{"formula": "Sn2Ge5Si5", "sg": "Pm, No. 6", "xc": "DFT (LDA)", "calculated HOMO-LUMO energy gap ΔEHL [eV]": 0.000}
{"formula": "InAl5P6", "sg": "P3m1, No. 156", "case": "V_{P}^{0} defect (site 2 of 6), 48-atom cell, from the pure elements", "xc": "DFT-r2SCAN", "E_f [eV]": 4.5}
{"formula": "BaMg2Pb2", "sg": "P4/nmm, No. 129", "xc": "DFT-PBEsol", "remark": "doubtful", "N(E) within ~0.4 eV of EF [states/eV per atom]": 0.257}
{"formula": "yttrium(III) nitride (YN)", "sg": "Fm-3m, No. 225", "case": "(001) slab, 9.6 Å film", "xc": "SevenNet-0 (machine-learned potential)", "specific surface energy [J/m²]": 0.9}
{"formula": "GaAl2Sb3", "sg": "P3m1, No. 156", "xc": "DFT (LDA)", "calculated widest gap in the density of states around EF [eV]": 0.430, "calculated HOMO-LUMO energy gap ΔEHL [eV]": 0.430}
{"formula": "theta-aluminum(III) oxide", "case": "(100) slab, 11.6 Å film", "measured": "bulk Al2O3 (θ, C2/m): band gap = 7.4 eV", "xc": "DFT-PBEsol", "calculated band gap Eg [eV]": 4.2}
{"formula": "Cd3SeTe2", "sg": "Cm, No. 8", "case": "Bi_{Se} defect, 1 in 5", "xc": "DFT-PBE", "remark": "doubtful", "cell spin magnetic moment [μB]": 0.226, "largest atomic spin magnetic moment [μB]": 0.046}
{"formula": "SiGe", "sg": "Imm2", "case": "(100) surface, 5.9 Å film, hydrogen-capped", "xc": "DFT-PBE", "remark": "doubtful: it includes the strain energy of another functional's geometry", "γ (relative to bulk and molecular H2) [J/m²]": 0.125}
{"formula": "ditantalum carbide (Ta2C)", "sg": "I4/mcm, No. 140", "measured": "Ta2C (P-3m1): volume = 13.77 Å³/atom (293 K, diffraction)", "xc": "MACE-MPA-0 (machine-learned potential)", "average volume per atom [Å3/atom]": 13}
{"formula": "moly disulfide (MoS2)", "case": "W_{Mo} defect in a sheet, 1 in 12", "xc": "GFN1-xTB (tight binding)", "calculated widest gap in the density of states around EF [eV]": 1.279, "calculated HOMO-LUMO energy gap ΔEHL [eV]": 1.279}
{"formula": "GeAsSe", "case": "In substituting for Ge (site 2 of 2) in a sheet, 1 in 8", "xc": "DFT-PBEsol", "largest atomic spin magnetic moment [μB]": 0.060}
{"formula": "CdSnTe2", "sg": "R-3m", "xc": "optB86b-vdW", "calculated band gap Eg [eV]": 0.0}
{"formula": "ScIn3O6", "sg": "R3, No. 146", "xc": "DFT (LDA)", "unit-cell parameter a [Å]": 5.417, "c-axis lattice parameter [Å]": 14.36, "volumetric mass density [g/cm³]": 6.627, "avg. NN distance rNN [Å]": 2.086, "average distance between In and its 6 nearest neighbours [Å]": 2.177}
{"formula": "Hf3CN2", "sg": "Immm, No. 71", "xc": "DFT-PBEsol", "N(E) within ~0.2 eV of EF [states/eV per atom]": 0.256}
{"formula": "CdIn2SnO6", "sg": "P-3m1, No. 164", "xc": "r2SCAN+D3(BJ)", "unit-cell parameter a [Å]": 3.560, "c-axis lattice parameter [Å]": 12.15}
{"formula": "Sr4Bi2O", "sg": "I4/mmm, No. 139", "case": "(100) slab, 12.6 Å film", "xc": "DFT-PBE", "specific surface energy [J/m²]": 0.7}
{"formula": "ScInN2", "sg": "C2/m", "case": "(010) surface, 4.9 Å film", "xc": "DFT (LDA)", "remark": "doubtful: it includes the strain energy of another functional's geometry", "specific surface energy [J/m²]": 2.6}
{"formula": "wurtzite CdTe", "sg": "P63mc", "case": "neutral Cd-on-Te antisite, 36-atom cell", "xc": "DFT-PBE", "remark": "doubtful", "cell spin magnetic moment [μB]": 0.246, "largest atomic spin magnetic moment [μB]": 0.017}
{"formula": "Zr2InC MAX phase", "sg": "P63/mmc", "case": "(10-10) surface, 8.7 Å film", "xc": "DFT-PBEsol", "specific surface energy [J/m²]": 2.3}
{"formula": "Si3C2Ge", "sg": "Imm2, No. 44", "xc": "PET-OMAD-S (machine-learned potential)", "formation energy [eV atom⁻¹]": 0.1}
{"formula": "CdHgTe2", "sg": "P3m1, No. 156", "case": "Au_{Hg} defect, 1 in 9", "xc": "DFT-PBE", "remark": "doubtful: it includes the strain energy of another functional's geometry", "substitutional energy [eV]": 1.3}
{"formula": "HfZr2AlC4", "sg": "Pmmm, No. 47", "case": "Nb_{Zr} defect, 12.5% Nb", "xc": "DFT-r2SCAN", "N(E) within ~0.4 eV of EF [states/eV per atom]": 0.316}
{"formula": "B1 zirconium(IV) carbide", "measured": "a = 4.692 Å, density = 6.51 g/cm³ (cubic, NaCl-type, X-ray density)", "xc": "DFT-PBEsol", "unit-cell parameter a [Å]": 4.671, "volumetric mass density [g/cm³]": 6.726, "avg. NN distance rNN [Å]": 2.336, "average distance between Zr and its 6 nearest neighbours [Å]": 2.336}
{"formula": "cubic cesium hexabromostannate(IV)", "case": "(111) slab, 12.5 Å film", "xc": "DFT-PBEsol", "E_vac − E_VBM [eV]": 6.3}